Within GGA-PBEsol, a (11-20)-oriented surface of NaLi5P2 [P3m1, #156] (10.8 Å film) is found to have a surface formation energy of 0.68 J/m^2.
AsPI6 [R3] was studied in PBE+D3(BJ), where its ΔEf equals -0.46 eV per atom.
A substitutional aluminum impurity at the cadmium site in CaCdGeP2 [P6_3mc, #186] (1 in 6) was studied in GGA-PBEsol, where its a equals 3.942 angstrom, its cell parameter along the c axis equals 16.58 angstrom, its ⟨d⟩ from the doped site to its 4 NNs equals 2.408 angstrom and its relative variation of the volume per atom equals -1.554 %.
SnGe7Se5Te2S [Pm, #6] was studied in rSCAN (remark: doubtful: it includes the strain energy of another functional's geometry), where its ΔH_mix relative to SnGe7Se5Te3 (Pm) and SnGe7Se5S3 (Pm) equals 7.600 meV/atom.
Si4GeC3 [P-43m, #215] was studied in PET-OMat-S (machine-learned potential), where its vt (polycrystal) equals 5.641 km s⁻¹ and its elastic Debye temperature θD equals 791.9 K.
Within AM05, a neutral zirconium vacancy in rock-salt ZrN [Fm-3m, #225] (32-atom cell, N-rich) (remark: doubtful: it includes the strain energy of another functional's geometry) is found to have a formation energy E_f of 0.01 eV.
Within rSCAN, a substitutional indium impurity at the molybdenum site in a sheet of WMoS4 (under +1% of biaxial strain in its plane, 25% In) (remark: doubtful) is found to have a cell spin magnetic moment of 1 Bohr magnetons.
A (11-20)-oriented surface of wurtzite AlSb (6.5 Å film) was studied in r²SCAN, where its surface formation energy equals 0.62 J/m^2.
Within PBE+D3(BJ), a (010)-oriented surface of AuCuSn2 [Imm2, #44] (10.5 Å film) is found to have an average DOS within approximately ±0.2 eV of the Fermi level of 0.447 states/eV per atom.
Within DFT-LDA, hexagonal close-packed Li is found to have an average DOS within approximately ±0.4 eV of the Fermi level of 0.450 states/eV per atom.
Sn2Si3Ge5 [C2, #5] was studied in r²SCAN, where its conduction-band effective mass equals 0.26 m_0.
Si substituting for As (site 5 of 6) in In2AlAs3 [P3m1] (1 in 24) was studied in r²SCAN (remark: doubtful: the moment doesn't fit the electron count, so bands are partly filled on this k-mesh), where its cell spin magnetic moment equals 0.556 Bohr magnetons and its largest local spin magnetic moment μ_spin equals 0.083 Bohr magnetons.
S substituting for P (next to 3 Al and 1 P) in GaAlP2 [R3m] (1 in 14) was studied in GGA-PBE, where its substitutional energy equals 0.27 eV.
A (11-20)-oriented surface of GaAlAsSb [P3m1, #156] (6.3 Å film) was studied in GGA-PBE, where its conduction band minimum below the vacuum level equals 4.47 eV.
Within r²SCAN, a neutral oxygen vacancy (site 1 of 6) in MgZn5O6 [P3m1, #156] (36-atom cell) is found to have an average outward movement of the atoms coordinating the defect site of -0.086 angstrom and a greatest distance moved by any host atom of 0.325 angstrom.
Within GGA-PBEsol, Co substituting for Mn (3-fold site) in Mn2RuPtP2 [Pmn21] (12.5% Co) is found to have an a of 3.621 angstrom, a b of 6.064 angstrom, a cell parameter along the c axis of 7.109 angstrom, a ⟨d⟩ from the doped site to its 3 NNs of 2.323 angstrom and a relative variation of the volume per atom of -0.490 %.
Within GGA-PBE, δ-Ni2Si (remark: doubtful: it includes the strain energy of another functional's geometry) is found to have a ΔEf of -0.54 eV per atom. Measurements on Ni2Si (Pnma) find a formation enthalpy of -141 kJ/mol (thermochemical value of Oelsen and Samson-Himmelstjerna).
Within SCAN, Cd3HgSeTe3 [Cm, #8] (remark: doubtful: it includes the strain energy of another functional's geometry) is found to have a ΔEf of -0.43 eV per atom.
A (11-20)-oriented surface of Ga3AlAs4 [P3m1, #156] (8.0 Å film) was studied in DFT-LDA, where its calculated bandgap energy equals 1.45 eV. In the lab, Ga0.75Al0.25As (alloy, F-43m) shows a band gap of 1.81 eV (film, 300 K, direct, reflectivity).
ZrMoP2 [Imm2] was studied in GGA-PBEsol, where its average DOS within approximately ±0.2 eV of the Fermi level equals 0.283 states/eV per atom and its average Fermi velocity equals 2.679 10⁵ m/s.
Within rev-vdW-DF2, SnGe2Si9 [Cm, #8] is found to have a calculated bandgap energy of 0.33 eV.
Within DFT-LDA, a neutral scandium vacancy in ScBiO2S [P-6m2, #187] (30-atom cell, from the pure elements) (remark: doubtful: it includes the strain energy of another functional's geometry) is found to have a formation energy E_f of 10.66 eV.
Within MACE-MPA-0+D3(BJ) (machine-learned potential), a neutral selenium-on-tungsten antisite defect in MoWSe4 [P-3m1, #164] (36-atom cell, from the pure elements) is found to have a formation energy E_f of 3.93 eV.
A neutral zinc-on-cadmium antisite defect (site 1 of 3) in ZnCd3S4 [Cm, #8] (32-atom cell) was studied in r²SCAN, where its calculated largest gap near EF equals 1.748 eV and its calculated electronic gap between occupied and empty levels equals 1.748 eV.